Calculations on Fe2RuPd2Ni3 (No. 25) ((010)-plane biaxial strain: +0.75%) with GGA-PBE yield an a of 3.756 angstrom, a b-axis lattice constant of 3.776 angstrom, a c of 7.257 angstrom, a mass density of 9.707 g cm⁻³, a mean nearest-neighbour distance of 2.553 angstrom and a shortest center-to-vertex distance in the Ni coordination polyhedron of 2.495 angstrom.

With GGA-PBEsol, we obtain for GaAlN2 (No. 156) ((0001)-plane biaxial strain: +1.5%) an a of 3.193 angstrom, a c of 5.056 angstrom, a mass density of 4.638 g cm⁻³, a mean nearest-neighbour distance of 1.920 angstrom, a shortest center-to-vertex distance in the Ga coordination polyhedron of 1.950 angstrom and a longest Ga–X distance (X = first-shell neighbor) of 1.965 angstrom.

Calculations on HfMoO5 (No. 5) (P = 8 GPa) with GGA-PBEsol yield an a of 12.71 angstrom, a b-axis lattice constant of 4.756 angstrom, a c of 5.453 angstrom, a mass density of 7.395 g cm⁻³, a mean nearest-neighbour distance of 1.866 angstrom and a shortest center-to-vertex distance in the O coordination polyhedron of 1.755 angstrom.

With GGA-PBEsol, we obtain for GaB2N2P (No. 156) an a of 3.005 angstrom, a c of 7.423 angstrom, a mass density of 4.300 g cm⁻³, a mean nearest-neighbour distance of 1.749 angstrom, a shortest center-to-vertex distance in the N coordination polyhedron of 1.560 angstrom and a longest N–X distance (X = first-shell neighbor) of 1.955 angstrom.

With GGA-PBE, we obtain for Nb3Mo (No. 225) an a of 6.526 angstrom, a mass density of 8.956 g cm⁻³ and a mean nearest-neighbour distance of 2.826 angstrom.

Calculations on NiCu9 (P-6m2) (+1% uniaxial strain along [11-20]) with GGA-PBEsol yield an a of 2.503 angstrom, a c of 20.66 angstrom, a mass density of 9.280 g cm⁻³, a mean nearest-neighbour distance of 2.498 angstrom, a shortest center-to-vertex distance in the Ni coordination polyhedron of 2.487 angstrom and a longest Ni–X distance (X = first-shell neighbor) of 2.529 angstrom.

Calculations on LiInIr4O8 (No. 216) with GGA-PBE yield an a of 8.905 angstrom, a mass density of 9.582 g cm⁻³, a mean nearest-neighbour distance of 2.098 angstrom, a shortest center-to-vertex distance in the Li coordination polyhedron of 2.172 angstrom and a longest Li–X distance (X = first-shell neighbor) of 2.172 angstrom.

With r²SCAN, we obtain for VCuBr2F (No. 10) an a of 4.023 angstrom, a b-axis lattice constant of 3.647 angstrom, a c of 7.161 angstrom, a mass density of 4.762 g cm⁻³, a mean nearest-neighbour distance of 2.333 angstrom and a lattice parameter β (conventional cell) of 103.2 °.

Calculations on Ga2AlN3 (Cm) (-3% biaxial strain in the (100) plane) with GGA-PBE yield an a of 11.95 angstrom, a b-axis lattice constant of 3.092 angstrom, a c of 7.342 angstrom, a mass density of 5.267 g cm⁻³, a mean nearest-neighbour distance of 1.904 angstrom and a shortest center-to-vertex distance in the N coordination polyhedron of 1.881 angstrom.

Calculations on AlPS4 (No. 112) ((001)-plane biaxial strain: +2%) with PBE+D3(BJ) yield an a of 5.804 angstrom, a c of 8.433 angstrom, a mass density of 2.177 g cm⁻³, a mean nearest-neighbour distance of 2.111 angstrom, a shortest center-to-vertex distance in the P coordination polyhedron of 2.077 angstrom and a longest P–X distance (X = first-shell neighbor) of 2.077 angstrom.

With r²SCAN, we obtain for Hf2P (P-62m) (-1.5% biaxial strain in the (0001) plane) an a of 6.950 angstrom, a c of 3.741 angstrom, a mass density of 12.35 g cm⁻³, a mean nearest-neighbour distance of 2.666 angstrom, a shortest center-to-vertex distance in the P coordination polyhedron of 2.568 angstrom and a longest P–X distance (X = first-shell neighbor) of 2.843 angstrom.

With PBE+U, we obtain for BaMnIn4O8 (No. 44) an a of 8.301 angstrom, a b-axis lattice constant of 9.946 angstrom and a c of 5.599 angstrom.

Calculations on Hf3TiN4 (Pmm2) (-2.25% uniaxial strain along [001]) with r²SCAN yield an a of 3.113 angstrom, a b-axis lattice constant of 5.371 angstrom, a c of 5.228 angstrom, a mass density of 12.15 g cm⁻³, a mean nearest-neighbour distance of 2.193 angstrom and a shortest center-to-vertex distance in the Ti coordination polyhedron of 2.178 angstrom.

Calculations on WMoIrO9 (No. 99) with GGA-PBEsol yield an a of 3.784 angstrom, a c of 11.34 angstrom, a mass density of 6.298 g cm⁻³ and a mean nearest-neighbour distance of 1.887 angstrom.

With r²SCAN, we obtain for TaMoCSi (No. 160) an a of 3.106 angstrom, a c of 19.47 angstrom, a mass density of 9.707 g cm⁻³, a mean nearest-neighbour distance of 2.275 angstrom, a shortest center-to-vertex distance in the Mo coordination polyhedron of 2.108 angstrom and a longest Mo–X distance (X = first-shell neighbor) of 2.108 angstrom.

Calculations on KLiNb2O6 (C2) (+1.6% biaxial strain in the (001) plane) with r²SCAN yield an a of 5.349 angstrom, a b-axis lattice constant of 9.777 angstrom, a c of 5.468 angstrom, a mass density of 3.810 g cm⁻³, a mean nearest-neighbour distance of 2.023 angstrom and a shortest center-to-vertex distance in the Nb coordination polyhedron of 1.928 angstrom.

Calculations on Nb2AsP (No. 44) (-0.75% [001] uniaxial strain) with GGA-PBEsol yield an a of 3.360 angstrom, a b-axis lattice constant of 3.411 angstrom, a c of 11.36 angstrom, a mass density of 7.441 g cm⁻³, a mean nearest-neighbour distance of 2.539 angstrom and a shortest center-to-vertex distance in the As coordination polyhedron of 2.586 angstrom.

Calculations on W4Se5S3 (No. 8) with PBE+D3(BJ) yield an a of 25.77 angstrom, a b-axis lattice constant of 3.232 angstrom, a c of 5.587 angstrom, a mass density of 8.946 g cm⁻³, a mean nearest-neighbour distance of 2.458 angstrom and a lattice parameter β (conventional cell) of 101.9 °.

Calculations on In4AlP5 (No. 44) (P = 4 GPa) with GGA-PBE yield an a of 4.066 angstrom, a b-axis lattice constant of 20.34 angstrom, a c of 5.743 angstrom, a mass density of 4.482 g cm⁻³, a mean nearest-neighbour distance of 2.452 angstrom and a shortest center-to-vertex distance in the P coordination polyhedron of 2.346 angstrom.

Calculations on Hg2SSe (P3m1) (-1.2% biaxial strain in the (0001) plane) with GGA-PBE yield an a of 4.276 angstrom, a c of 21.46 angstrom, a mass density of 7.511 g cm⁻³, a mean nearest-neighbour distance of 2.619 angstrom, a shortest center-to-vertex distance in the Hg coordination polyhedron of 2.577 angstrom and a longest Hg–X distance (X = first-shell neighbor) of 2.706 angstrom.

Calculations on Pb2HfTiO6 (No. 123) with GGA-PBE yield an a of 4.082 angstrom, a c of 8.077 angstrom, a mass density of 9.092 g cm⁻³ and a mean nearest-neighbour distance of 2.159 angstrom.

With rev-vdW-DF2, we obtain for PbGeSSe (No. 6) ((001)-plane biaxial strain: -1.2%) an a of 4.331 angstrom, a b-axis lattice constant of 3.992 angstrom, a c of 11.42 angstrom, a mass density of 6.574 g cm⁻³, a mean nearest-neighbour distance of 2.652 angstrom and a shortest center-to-vertex distance in the Se coordination polyhedron of 2.608 angstrom.

Calculations on Ba2MnTcO6 (No. 139) with PBE+U yield an a of 5.805 angstrom and a c of 8.244 angstrom.

Calculations on Cd4SSe2Te (No. 6) ((001)-plane biaxial strain: -1%) with r²SCAN yield an a of 7.061 angstrom, a b-axis lattice constant of 4.325 angstrom, a c of 7.655 angstrom, a mass density of 5.450 g cm⁻³, a mean nearest-neighbour distance of 2.618 angstrom and a shortest center-to-vertex distance in the Se coordination polyhedron of 2.623 angstrom.

Calculations on CuSiN2 (No. 122) (P = 2.5 GPa) with GGA-PBE yield an a of 4.460 angstrom, a c of 8.166 angstrom, a mass density of 4.892 g cm⁻³, a mean nearest-neighbour distance of 1.818 angstrom and an average distance from the Cu site to its 4 nearest neighbors of 2.030 angstrom.

With GGA-PBE, we obtain for Tl2ZnZrS4 (No. 12) ((001)-plane biaxial strain: +3%) an a of 15.48 angstrom, a b-axis lattice constant of 3.825 angstrom, a c of 6.645 angstrom, a mass density of 5.885 g cm⁻³, a mean nearest-neighbour distance of 2.672 angstrom and a shortest center-to-vertex distance in the Tl coordination polyhedron of 2.994 angstrom.

Calculations on Nd2NiO4 (No. 139) (P = 3 GPa) with GGA-PBE (remark: not the ground state) yield an a of 3.762 angstrom, a c of 12.39 angstrom, a mass density of 7.786 g cm⁻³, a mean nearest-neighbour distance of 2.087 angstrom, a shortest center-to-vertex distance in the Nd coordination polyhedron of 2.275 angstrom and a longest Nd–X distance (X = first-shell neighbor) of 2.706 angstrom. Experimentally, Nd2NiO4 (I4/mmm) at ambient pressure has a = 3.854, c = 12.214 Å (diffraction).

With GGA-PBEsol, we obtain for In3Cu5O4 (No. 6) (P = 4 GPa) an a of 5.161 angstrom, a b-axis lattice constant of 6.165 angstrom, a c of 5.565 angstrom, a mass density of 7.169 g cm⁻³, a mean nearest-neighbour distance of 1.949 angstrom and a shortest center-to-vertex distance in the O coordination polyhedron of 1.820 angstrom.

With GGA-PBE, we obtain for InGa2As2Sb (No. 156) an a of 4.270 angstrom, a c of 10.59 angstrom, a mass density of 5.222 g cm⁻³ and a mean nearest-neighbour distance of 2.584 angstrom.

Calculations on SnSiC2 (No. 156) with GGA-PBEsol yield an a of 3.323 angstrom, a c of 16.41 angstrom, a mass density of 5.423 g cm⁻³, a mean nearest-neighbour distance of 1.981 angstrom, a shortest center-to-vertex distance in the Sn coordination polyhedron of 2.093 angstrom and a longest Sn–X distance (X = first-shell neighbor) of 2.199 angstrom.

Calculations on Nb3ReS4Se4 (P3m1) (-2% biaxial strain in the (0001) plane) with r2SCAN+D3(BJ) yield an a of 3.307 angstrom, a c of 24.83 angstrom, a mass density of 6.421 g cm⁻³, a mean nearest-neighbour distance of 2.474 angstrom, a shortest center-to-vertex distance in the Se coordination polyhedron of 2.511 angstrom and a longest Se–X distance (X = first-shell neighbor) of 2.582 angstrom.

Calculations on tetradymite-type Bi2SeTe2 (No. 166) with rev-vdW-DF2 yield an a of 4.331 angstrom, a c of 30.26 angstrom, a mass density of 7.623 g cm⁻³ and a mean nearest-neighbour distance of 3.076 angstrom. In the lab, it shows a = 4.281, c = 29.922 Å (powder X-ray diffraction) and a density of 7.5 g/cm³ (kawazulite).